Simulation summary

Task: estimate the GGA-PBEsol result for Au1 Ba1 Zn2 (R3m) (keeping the BaCuZn2 lattice).
Answer: phonon-limited basal-plane resistivity at 300 K 22.43 uOhm cm, phonon-limited electrical resistivity ρc at 300 K 93.33 uOhm cm, electron-phonon coupling parameter 0.713 and electronic MFP λe (T = 300 K) 4.776 nm

Q: What does WC give for Mg1 Ni2 Zr1 (P4/mmm)?
A: The calculated VBM–CBM gap is 0.00 eV.

Q: What does r²SCAN give for Cl2 Fe2 O1 S2 Sr2 (I4/mmm) (+2% strain applied along the [001] axis) (remark: without LO-TO splitting)?
A: The highest-frequency Γ mode without LO–TO splitting is 360 cm⁻¹.

Task: estimate the optB88-vdW result for Ni1 Pt2 V1 (P4/mmm).
Answer: total magnetic moment per atom 0.29 μ_B/atom

Task: estimate the DD-r2SCANH+SOC result for As2 O2 Sr2 Te3 (C2/m).
Answer: calculated VBM–CBM gap 0.73 eV

Task: estimate the r²SCAN result for TiTa2AlC2 (P63/mmc) (on the lattice of TiMo2AlC2).
Answer: electron-phonon resistivity at 300 K 18.1 uOhm cm

Task: estimate the HSE result for Mg1 S2 Zn1 (P3m1) (2 GPa).
Answer: calculated VBM–CBM gap 3.68 eV

Q: What does r2SCAN+SOC give for N1 Nb3 (P-6m2) (keeping the Re3N lattice)?
A: The near-Fermi-level density of states (DOS, window half-width ≈ 0.2 eV) is 0.716 states/eV per atom and the average Fermi velocity is 3.953 10⁵ m/s.

Q: What does r²SCAN give for As3 In5 P2 (Cm) (6 GPa)?
A: The calculated VBM–CBM gap is 0.87 eV.
Experimentally, As3 In5 P2 (alloy, F-43m) has a band gap of 0.79 eV (film, 77 K, photoluminescence).

Task: estimate the r²SCAN result for Au1 Cu1 Sr4 (P4/mmm).
Answer: near-Fermi-level density of states (DOS, window half-width ≈ 0.2 eV) 1.095 states/eV per atom, intraband plasma frequency ωp (isotropic average) 3.291 eV, ωp (basal plane) 3.224 eV, Drude plasma frequency for light polarized along c 3.421 eV, ρ0λ averaged over transport directions 18.31 10⁻¹⁶ Ω m² and basal-plane ρλ 19.09 10⁻¹⁶ Ω m²

Q: What does evGW0@r2SCAN give for B8 MgTe ((0001) in-plane biaxial strain of +1%)?
A: The calculated minimum direct band gap is 3.106 eV.
In the lab, unstrained MgTe (F-43m) shows a band gap of 3.67 eV (2 K).

Q: What does TPSS give for half-Heusler MnCoTe (-1.5% strain applied along the [111] axis)?
A: The total magnetic moment per atom is 1.33 μ_B/atom.

Task: estimate the GGA-PBEsol result for AuNiIn (F-43m) (on the lattice of AuAgIn).
Answer: near-Fermi-level density of states (DOS, window half-width ≈ 0.2 eV) 0.796 states/eV per atom, average Fermi velocity 5.360 10⁵ m/s and maximum site-projected spin moment 0.000 μ_B

Task: estimate the HSE06+D3(BJ) result for Pt2 Se3 Te1 (P3m1) (2 GPa).
Answer: calculated VBM–CBM gap 0.00 eV

Q: What does LDA give for Ba2 Ir1 O4 (I4/mmm)?
A: The cell volume per atom is 14.7 Å^3/atom.

Q: What does sX-LDA give for beta-TeO3 (6 GPa)?
A: The calculated minimum direct band gap is 3.127 eV.

Q: What does rev-vdW-DF2 give for Ga1 Se3 Y1 (R3m)?
A: The cell volume per atom is 26.3 Å^3/atom.

Task: estimate the MGGAC result for B1 Cu3 La1 (Pm-3m) (keeping the LaRh3B lattice).
Answer: calculated VBM–CBM gap 0.00 eV

Q: What does r²SCAN give for Ni3 Pt1 Sb4 Sc4 (P-43m) (remark: doubtful: the gap is so narrow that the bands may be crossed or inverted)?
A: The calculated VBM–CBM gap is 0.05 eV.

Task: estimate the HSE result for Ca1 In1 Mg1 Zn3 (I4/mmm).
Answer: formation energy per atom -0.10 eV/atom

Task: estimate the MACE-MPA-0 (machine-learned potential) result for Ag1 Ta2 W2 (I4/mmm) (remark: doubtful: it relaxed to a cell whose proportions differ from the given one's by over 8%).
Answer: cell volume per atom 17.7 Å^3/atom

Task: estimate the PET-OMat-S (machine-learned potential) result for Cd3 Hg1 O4 (Pmmm) (+3% strain applied along the [010] axis) (remark: without LO-TO splitting).
Answer: highest-frequency Γ mode without LO–TO splitting 382 cm⁻¹

Task: estimate the GGA-PBEsol result for Ag2 Pd2 Sb1 Sn1 (P4mm).
Answer: cell volume per atom 18.3 Å^3/atom

Task: estimate the GGA-PBEsol result for Fe1 Mn2 Os1 Si8 (I4/mmm).
Answer: near-Fermi-level density of states (DOS, window half-width ≈ 0.4 eV) 0.455 states/eV per atom, isotropic shear modulus μ (Hill approximation) 122.8 GPa, Young's modulus (Voigt–Reuss–Hill average) 303.5 GPa, highest phonon frequency at q = 0 for the cell used in the calculation 543.2 cm⁻¹, ν (Hill average) 0.235 and longitudinal wave velocity of the polycrystalline aggregate 7.590 km/s